Computed values

rev-vdW-DF2 predicts that ordered Si1.5Ge0.5C (No. 156) has a mean atomic volume of 13.9 A^3/atom.
PBEsol predicts that intermetallic Fe7Co (No. 229) (+2.4% biaxial strain in the (001) plane) has a mean atomic volume of 11.2 A^3/atom.
SevenNet-l3i5 (machine-learned potential) predicts that CaTi2O5 (Cmcm) has a mean atomic volume of 15.3 A^3/atom.
PBEsol gives Zn4GeSiO8 (I-4) (+0.75% uniaxial strain along [001]) a mean atomic volume of 11.7 A^3/atom.
PBEsol gives gamma-MgAgSb a mean atomic volume of 22.6 A^3/atom. Experimentally, MgAgSb (I-4c2) has a volume of 22.27 Å³/atom (diffraction).
PBE gives NiRh2Sn (Fm-3m) a mean atomic volume of 14.9 A^3/atom. Experiment gives NiRh2Sn (Fm-3m) a volume of 14.44 Å³/atom (diffraction).
PBE+D3(BJ) predicts that CsCl-type CaTl has a mean atomic volume of 28.2 A^3/atom. Measurements on it find a volume of 28.47 Å³/atom (diffraction).
r2SCAN+D3(BJ) predicts that the zirconium platinum selenide ZrPtSe4 (No. 10) has a mean atomic volume of 23.4 A^3/atom.
PBEsol predicts that the barium zirconium lead oxide Ba2ZrPbO6 (No. 123) has a mean atomic volume of 15.2 A^3/atom.
PBE+D3(BJ) predicts that ordered Mg0.5Zn0.5Cl2 (No. 12) (+3.6% biaxial strain in the (100) plane) has a mean atomic volume of 22.7 A^3/atom.
LDA predicts that α-SnSe has a mean atomic volume of 25.5 A^3/atom. Measurements on SnSe (Fm-3m) find a volume of 27.27 Å³/atom (diffraction).
PBEsol gives PbSi3C2Ge2 (No. 38) a mean atomic volume of 17.0 A^3/atom.